[PBEsol] Ga2Al4N3P3 [Cm, #8], biaxially strained by +2% in the (100) plane: average volume per atom = 15.4 A^3/atom
[r2SCAN] Ti7Cr6 [R-3m, #166]: average volume per atom = 14.2 A^3/atom
[PBEsol] Au4Ag3CdIn [P-1], P-1 order with 67% unlike pairs: average volume per atom = 17.5 A^3/atom
[r2SCAN] LuScCu2O2Se2 [P4mm]: average volume per atom = 15.3 A^3/atom
[PBEsol] B2 TiIr, at p = 12 GPa: average volume per atom = 14.0 A^3/atom [lab value: TiIr (P4/mmm) at ambient pressure: volume = 14.74 Å³/atom (diffraction)]
[MACE-MPA-0 (machine-learned potential)] Ti3MoCu4 [R-3m, #166]: average volume per atom = 14.3 A^3/atom
[GFN1-xTB (tight binding)] Nb2W2S7Te [P3m1]: average volume per atom = 16.6 A^3/atom
[rigid-ion Morse (force field)] NiO [Fm-3m, #225], biaxially strained by +0.8% in the (001) plane (remark: not the ground state): average volume per atom = 9.3 A^3/atom [lab value: unstrained NiO (Fm-3m): volume = 9.11 Å³/atom (diffraction)]
[PBEsol] La4Au3Ag [Pmm2, #25]: average volume per atom = 26.8 A^3/atom
[LDA] CO2 [Pbcn, #60], at p = 1.5 GPa: average volume per atom = 11.6 A^3/atom [lab value: CO2 (Pa-3) at ambient pressure: volume = 14.82 Å³/atom (150 K, diffraction)]
[rev-vdW-DF2] ordered AlSe0.5S0.5 [Cm, #8]: average volume per atom = 23.8 A^3/atom
[PET-OMAD-S+D3(BJ) (machine-learned potential)] Sr3V2O8 [C2, #5]: average volume per atom = 13.4 A^3/atom [lab value: Sr3V2O8 (R-3m): volume = 14.10 Å³/atom (diffraction)]